Calculated properties

orthorhombic NiFe(100) in #59, d$_{slab}$ = 5.0 Å by r2SCAN -> magnetization M 1.86 μ_B/atom
monoclinic Hg$_{6}$Si$_{2}$O$_{7}$ in #12, freestanding sheet, N = 2 layers by PBE+D3(BJ) -> electron affinity χ 4.09 eV
tetragonal Ga$_{4}$AlAs$_{5}$ in #82 by PET-MAD-S 1.6+D3(BJ) (machine-learned potential) -> volume 22.5 Å^3/atom
tetragonal LaSbTe(100) in #129, d$_{slab}$ = 10.9 Å by PBEsol -> WF 4.37 eV
rhombohedral MgZnO$_{2}$(10-10) in #166, d$_{slab}$ = 4.3 Å by PBE+D3(BJ) -> electron affinity χ 2.74 eV
1T-titanium(IV) sulfide, neutral N interstitial defect, 27-atom supercell at +1% equibiaxial strain parallel to (0001), Ti-rich growth conditions by PET-MAD-S 1.6 (machine-learned potential) (remark: doubtful: it includes the strain energy of another functional's geometry) -> defect formation energy 1.57 eV
tetragonal Sc$_{3}$InN$_{4}$ in #123, Cd dopant on an In site, 1/4 substitution by MACE-MPA-0 (machine-learned potential) -> substitution energy E$_{sub}$ 0.95 eV
rhombohedral Li$_{3}$Al$_{2}$ in #166, Sn dopant on an Al site, biaxially strained by +1% in the (0001) plane ({111} in cubic notation), substituted fraction 1/14 by r2SCAN+rVV10 (remark: doubtful: it includes the strain energy of another functional's geometry) -> substitution energy E$_{sub}$ -0.58 eV
NiAl in R-3m by PBE -> heat of formation -0.42 eV per atom [experiment: NiAl (Pm-3m): formation enthalpy = -120 kJ/mol, or -0.623 eV per atom (give or take 0.041, by oxide melt solution calorimetry)]
monoclinic NbSeSBr2 in C2/m, No. 12, S-site Sb, substitution level 1/6 by PBE+D3(BJ) -> cell parameter a 6.572 Å, lattice parameter b 11.68 Å, unit-cell edge length c 6.900 Å, mean separation between the doped site and its nearest neighbour (NN) 2.532 Å, relative change in volume per atom 1.753 %
monoclinic IrRh$_{2}$Al$_{3}$(001) in #12, d$_{slab}$ = 19.0 Å by PBEsol -> average nearest-neighbour interatomic distance 2.537 Å, film thickness t from the outermost nuclear positions 17.07 Å, minimum atomic pair distance r$_{min}$ 2.472 Å
rhombohedral GaAlO$_{3}$ in #160, freestanding sheet, N = 3 layers by PBE+D3(BJ) (remark: doubtful) -> WF 4.07 eV
orthorhombic iron diantimonide(001) in #58, d$_{slab}$ = 7.8 Å by r2SCAN (remark: doubtful: it includes the strain energy of another functional's geometry) -> specific surface energy 1.25 J m-2
monoclinic In$_{2}$AlP$_{3}$(010) in #9, d$_{slab}$ = 3.5 Å by PET-OMAD-S (machine-learned potential) -> specific surface energy 0.59 J m-2
rock-salt HfC in Fm-3m, (001) surface, 9.3 Å film by PBE -> WF 3.92 eV [experiment: HfC (Fm-3m): work function = 3.4 eV]
orthorhombic MoReS$_{2}$Te$_{2}$ in #44, In dopant on a Mo site, 1/4 substitution by r2SCAN -> N(E) within ~0.4 eV of E$_{F}$ 0.379 states/eV per atom
TaWSe4 in C2/m, sheet, 1 layer by PBE (remark: doubtful: it includes the strain energy of another functional's geometry) -> heat of formation -0.67 eV per atom
HfZrAu4 in C2/m, (100) surface, 17.4 Å film by PBE -> WF 4.67 eV
orthorhombic LaSO(110) in #64, d$_{slab}$ = 8.1 Å by PBE -> average nearest-neighbour interatomic distance 2.212 Å, film thickness t from the outermost nuclear positions 7.146 Å, minimum atomic pair distance r$_{min}$ 2.114 Å
La2NiSi3 in P-6m2, neutral H interstitial, 24-atom cell by LDA -> maximum atomic displacement in the host lattice 0.090 Å
orthorhombic CoPt(001) in #51, d$_{slab}$ = 13.7 Å by PBEsol -> magnetization M 1.18 μ_B/atom
tetragonal CdZnTe$_{2}$(110) in #122, d$_{slab}$ = 11.1 Å by HSE06@PBE -> valence band maximum below the vacuum level 5.64 eV
trigonal Ga$_{3}$Al$_{5}$As$_{8}$ in #156, neutral O interstitial defect, 48-atom supercell by HSE06@PBE -> calculated width of the largest electronic gap close to E$_{F}$ 1.583 eV, calculated occupied-unoccupied gap 1.583 eV
monoclinic hafnium trisulfide in #11, freestanding sheet, N = 2 layers by HSE06@PBE -> calculated lowest direct band-gap energy E$_{dir}$ 2.059 eV [experiment: HfS3 (monoclinic ZrSe3-type, P21/m): smallest direct gap = 2.3 eV (nanostructure, UV-vis-NIR absorption)]